Simulation summary

Formula; Space group; Theory; Mean atomic volume [Å³ per atom]; experiment
Ba2AuSi; R3m; GGA-PBEsol; 37.1; -
B2 CuPd; -; rev-vdW-DF2; 13.4; volume = 13.34 Å³/atom (diffraction)